Zr2CuAl2 (P4/mbm) by r²SCAN => calculated density 5.513 g/cm³, mean nearest-neighbour (NN) spacing 2.608 angstrom, unit cell dimension a 6.435 angstrom, c-axis lattice parameter 4.363 angstrom, average Cu-site bond length (4 nearest neighbors) 2.479 angstrom
Mo3VSi4 (Pmmm) by r²SCAN => calculated density 6.762 g/cm³, mean nearest-neighbour (NN) spacing 2.503 angstrom, unit cell dimension a 3.269 angstrom, lattice constant b 4.439 angstrom, c-axis lattice parameter 7.635 angstrom, average Mo-site bond length (12 nearest neighbors) 2.737 angstrom
CaCd2As2 (I4/mmm) by r²SCAN => calculated density 5.731 g/cm³, mean nearest-neighbour (NN) spacing 2.904 angstrom, unit cell dimension a 4.188 angstrom, c-axis lattice parameter 13.70 angstrom, average Cd-site bond length (8 nearest neighbors) 2.876 angstrom; vs measured: CaCd2As2 (CaAl2Si2 type, P-3m1): density = 5.74 g/cm³ (X-ray density, X-ray diffraction)
Cu2TiP2 (P-3m1) by r²SCAN => calculated density 5.520 g/cm³, mean nearest-neighbour (NN) spacing 2.332 angstrom, unit cell dimension a 3.703 angstrom, c-axis lattice parameter 6.000 angstrom, average Ti-site bond length (6 nearest neighbors) 2.568 angstrom
LiNbS3 (R3c) by r²SCAN => calculated density 3.334 g/cm³, mean nearest-neighbour (NN) spacing 2.349 angstrom, unit cell dimension a 6.299 angstrom, c-axis lattice parameter 17.05 angstrom, average S-site bond length (4 nearest neighbors) 2.537 angstrom
NiLa3O (Pm-3m) by r²SCAN => calculated density 6.713 g/cm³, mean nearest-neighbour (NN) spacing 2.682 angstrom, unit cell dimension a 4.954 angstrom, average Ni-site bond length (12 nearest neighbors) 3.503 angstrom
Bi4As2SeS3 (Cm) by r²SCAN => calculated density 7.105 g/cm³, mean nearest-neighbour (NN) spacing 2.585 angstrom, unit cell dimension a 11.10 angstrom, lattice constant b 4.092 angstrom, c-axis lattice parameter 12.96 angstrom, cell angle beta (conventional cell) 112.8 °
RbLiHgTe2 (I-4m2) by r²SCAN => calculated density 5.587 g/cm³, mean nearest-neighbour (NN) spacing 3.079 angstrom, unit cell dimension a 4.601 angstrom, c-axis lattice parameter 15.39 angstrom, average Hg-site bond length (4 nearest neighbors) 2.877 angstrom
MoVRuC (P-3m1) by r²SCAN => calculated density 8.931 g/cm³, mean nearest-neighbour (NN) spacing 2.202 angstrom, unit cell dimension a 2.910 angstrom, c-axis lattice parameter 13.18 angstrom, average Mo-site bond length (3 nearest neighbors) 2.080 angstrom
RbIrSe2 (R-3m) by r²SCAN => calculated density 7.488 g/cm³, mean nearest-neighbour (NN) spacing 2.745 angstrom, unit cell dimension a 3.902 angstrom, c-axis lattice parameter 21.98 angstrom, average Rb-site bond length (6 nearest neighbors) 3.354 angstrom
silicon ditelluride (Ibam) by r2SCAN+D3(BJ) => calculated density 4.519 g/cm³, mean nearest-neighbour (NN) spacing 2.523 angstrom, unit cell dimension a 6.777 angstrom, c-axis lattice parameter 6.436 angstrom, average Te-site bond length (2 nearest neighbors) 2.523 angstrom; vs measured: SiTe2 (phase not stated): density = 4.39 g/cm³
LaNi4Ag (F-43m) by GGA-PBEsol (remark: doubtful) => calculated density 9.281 g/cm³, mean nearest-neighbour (NN) spacing 2.608 angstrom, unit cell dimension a 7.011 angstrom, average La-site bond length (16 nearest neighbors) 2.941 angstrom
Al5N4P (Imm2) by r²SCAN => calculated density 3.081 g/cm³, mean nearest-neighbour (NN) spacing 1.938 angstrom, unit cell dimension a 3.228 angstrom, lattice constant b 16.46 angstrom, c-axis lattice parameter 4.501 angstrom, first-shell ⟨d⟩ at the Al site 1.960 angstrom
SrLaAg2Ga2 (P-3m1) by r²SCAN => calculated density 6.362 g/cm³, mean nearest-neighbour (NN) spacing 2.902 angstrom, shortest bond length from Sr to its first coordination sphere 3.438 angstrom
ZnTiTeO6 (P312) by r²SCAN => calculated density 5.586 g/cm³, mean nearest-neighbour (NN) spacing 1.957 angstrom, unit cell dimension a 5.079 angstrom, c-axis lattice parameter 4.483 angstrom, average Zn-site bond length (6 nearest neighbors) 2.164 angstrom
BaNiZnCl6 (P312) by r²SCAN => calculated density 3.362 g/cm³, mean nearest-neighbour (NN) spacing 2.490 angstrom, unit cell dimension a 6.364 angstrom, c-axis lattice parameter 6.675 angstrom, average Cl-site bond length (2 nearest neighbors) 2.435 angstrom
Ag5Au (Pmmm) by r²SCAN => calculated density 11.78 g/cm³, mean nearest-neighbour (NN) spacing 2.881 angstrom, average nearest-neighbor distance around Au (CN = 12) 2.906 angstrom
magnesium silicide (Fm-3m), +1% biaxial strain in the (110) plane by r²SCAN => calculated density 1.978 g/cm³, mean nearest-neighbour (NN) spacing 2.744 angstrom, shortest bond length from Mg to its first coordination sphere 2.744 angstrom, longest Mg bond length in the first coordination shell 2.766 angstrom, strain perpendicular to the (110) plane -0.378 %; vs measured: unstrained Mg2Si (fluorite, Fm-3m): density = 1.94 g/cm³ (293 K)
Gd3CuAg2O6 (C2/m) by GGA-PBEsol => calculated density 7.120 g/cm³, mean nearest-neighbour (NN) spacing 2.030 angstrom, unit cell dimension a 6.199 angstrom, lattice constant b 10.71 angstrom, c-axis lattice parameter 6.294 angstrom, cell angle beta (conventional cell) 109.0 °
AuAgZn2 (Fm-3m) by r²SCAN => calculated density 11.67 g/cm³, mean nearest-neighbour (NN) spacing 2.720 angstrom, unit cell dimension a 6.283 angstrom, average Au-site bond length (8 nearest neighbors) 2.720 angstrom; vs measured: a = 6.296 Å (diffraction)
Ba4Cd2BiAs3 (Cm) by r²SCAN => calculated density 5.782 g/cm³, mean nearest-neighbour (NN) spacing 3.003 angstrom, unit cell dimension a 17.64 angstrom, lattice constant b 4.704 angstrom, c-axis lattice parameter 8.361 angstrom, cell angle beta (conventional cell) 90.87 °
rock-salt SnS (Fm-3m) by GGA-PBEsol => calculated density 5.297 g/cm³, mean nearest-neighbour (NN) spacing 2.870 angstrom, unit cell dimension a 5.739 angstrom, average S-site bond length (6 nearest neighbors) 2.870 angstrom; vs measured: a = 5.8 Å (diffraction); SnS (herzenbergite, Pnma): density = 5.2 g/cm³ (from X-ray cell)
SnO2 (P1) by GGA-PBEsol => calculated density 3.096 g/cm³, mean nearest-neighbour (NN) spacing 1.946 angstrom, unit cell dimension a 5.743 angstrom, lattice constant b 8.276 angstrom, c-axis lattice parameter 8.290 angstrom, average Sn-site bond length (4 nearest neighbors) 1.951 angstrom; vs measured: SnO2 (cassiterite, P42/mnm): density = 6.9 g/cm³ (specific gravity)
spinel magnesium orthogermanate, +3% uniaxial strain along [001] by HSE => calculated density 4.328 g/cm³, mean nearest-neighbour (NN) spacing 1.862 angstrom, shortest bond length from Ge to its first coordination sphere 1.784 angstrom, longest Ge bond length in the first coordination shell 1.784 angstrom, mean transverse strain ε_trans -0.805 %; vs measured: unstrained Mg2GeO4 (spinel, Fd-3m): density = 4.389 g/cm³ (single crystal, 298 K)
TiTaNb2 (F-43m) by r²SCAN => calculated density 9.694 g/cm³, mean nearest-neighbour (NN) spacing 2.847 angstrom, unit cell dimension a 6.574 angstrom, average Nb-site bond length (8 nearest neighbors) 2.847 angstrom
Ag2AuTeSe3Br (Cm) by r²SCAN => calculated density 6.323 g/cm³, mean nearest-neighbour (NN) spacing 2.582 angstrom, unit cell dimension a 9.486 angstrom, lattice constant b 8.113 angstrom, c-axis lattice parameter 5.884 angstrom, cell angle beta (conventional cell) 96.20 °
MgCd2Pd3Zn2 (Immm) by r²SCAN => calculated density 9.078 g/cm³, mean nearest-neighbour (NN) spacing 2.722 angstrom, unit cell dimension a 3.720 angstrom, lattice constant b 4.120 angstrom, c-axis lattice parameter 16.69 angstrom, average nearest-neighbor distance around Mg (CN = 12) 2.881 angstrom
Ba4Hg (I4/m) by r²SCAN => calculated density 4.749 g/cm³, mean nearest-neighbour (NN) spacing 3.559 angstrom, unit cell dimension a 11.08 angstrom, c-axis lattice parameter 4.275 angstrom, average Hg-site bond length (8 nearest neighbors) 3.559 angstrom
Ta (Im-3m), +1% uniaxial strain along [001] by r²SCAN => calculated density 16.61 g/cm³, mean nearest-neighbour (NN) spacing 2.864 angstrom, shortest bond length from Ta to its first coordination sphere 2.864 angstrom, longest Ta bond length in the first coordination shell 2.864 angstrom, mean transverse strain ε_trans -0.394 %; vs measured: unstrained Ta (Im-3m): density = 16.6 g/cm³ (bulk)
BaCaZn2Sn2 (P-3m1) by GGA-PBEsol => calculated density 5.742 g/cm³, mean nearest-neighbour (NN) spacing 2.918 angstrom, unit cell dimension a 4.664 angstrom, c-axis lattice parameter 8.375 angstrom, average Ca-site bond length (12 nearest neighbors) 3.186 angstrom
BaSrBeAs2 (Cmc21) by r²SCAN => calculated density 4.396 g/cm³, mean nearest-neighbour (NN) spacing 2.650 angstrom, unit cell dimension a 4.162 angstrom, lattice constant b 16.19 angstrom, c-axis lattice parameter 8.608 angstrom, average Be-site bond length (4 nearest neighbors) 2.560 angstrom
CaCl2 (P-3m1) by r2SCAN+D3(BJ) => calculated density 2.231 g/cm³, mean nearest-neighbour (NN) spacing 2.742 angstrom, unit cell dimension a 4.079 angstrom, average Ca-site bond length (6 nearest neighbors) 2.742 angstrom; vs measured: CaCl2 (Pnnm): density = 2.15 g/cm³ (given as specific gravity)